First-principles data

DFT-LDA gives Sr2TiRuO6 (I4/m) (+1.6% biaxial strain in the (001) plane) a density of states within about 0.2 eV of the Fermi energy of 0.388 states/eV per atom, a spin polarisation in the vicinity of the Fermi level of -26.94 % and a maximum atom-resolved spin moment of 1.131 μB. PET-OMat-S (machine-learned potential) predicts that antiperovskite InSc3B has a polycrystalline P-wave velocity of 5.756 km/s, a polycrystalline shear wave velocity of 3.356 km/s and a Debye temperature Θ_D from the average sound velocity of 404.0 K. DFT (PBEsol) gives ZnBeSTe (No. 8) ((001)-plane biaxial strain: -1.6%) an energy difference ΔE with respect to the unstrained lattice of 4.211 meV atom⁻¹ and an average in-plane normal stress (+ tensile, − compressive) of -1.942 GPa. HSE06@PBE gives TaO2F (No. 131) ((100)-plane biaxial strain: -1.6%) a calculated E_g^dir of 4.455 eV. Measurements on unstrained TaO2F (perovskite-type with empty A site, Pm-3m) find a band gap of 4.1 eV (powder, diffuse reflectance). DFT (PBEsol) gives Na3H6TaO7 (No. 146) ((0001)-plane biaxial strain: +0.8%) an electron band mass of 0.53 m_0. DFT (PBE) predicts that Al4Ga3PAs6 (No. 8) has a directionally averaged hole effective mass (harmonic mean) of 0.174 m_0. PBE+D3(BJ) gives InGaSSe (P3m1) a V/N of 25.1 Å^3/atom. PBE+U gives cubic MnCsF3 (No. 221) (keeping the CsCdF3 lattice) a modulus of rigidity (Hill average) of 20.31 GPa, a Young's modulus (Voigt–Reuss–Hill average) of 50.74 GPa, an elastic stiffness c11 of 51.95 GPa, an elastic stiffness c12 of 24.55 GPa, an elastic stiffness c44 of 26.45 GPa and a maximum atom-resolved spin moment of 4.702 μB. Measurements on unstrained MnCsF3 (Pm-3m) find an ordered moment of 4.77 μB (for Mn, 10 K, neutron powder diffraction). SCAN gives antiperovskite SnCo3C (No. 221) (FM spin arrangement) (remark: doubtful) a V/N of 11.1 Å^3/atom. DFT (PBEsol) gives NbBiBa2O6 (No. 38) a calculated band-gap energy of 0.57 eV. Experimentally, NbBiBa2O6 (double perovskite, R-3) has a band gap of 2.8 eV (film, 300 K, UV-vis-NIR absorption). r2SCAN meta-GGA gives beta-CdP2 (P43212) a unit cell dimension a of 5.311 Å, a unit-cell edge length c of 19.85 Å, a mass density of 4.136 g cm⁻³, a mean NN distance of 2.294 Å and a shortest Cd nearest-neighbor distance of 2.553 Å. Measurements on it find a = 5.29, c = 19.74 Å (tetragonal, ZnP2 type). Measurements on CdP2 (α, Pna21) find a density of 4.18 g/cm³ (single crystal, X-ray). MACE-MPA-0 (machine-learned potential) gives W5Nb2 (No. 12) ((010)-plane biaxial strain: -1.5%) an energy difference ΔE with respect to the unstrained lattice of 11.78 meV atom⁻¹ and an average in-plane normal stress (+ tensile, − compressive) of -7.810 GPa.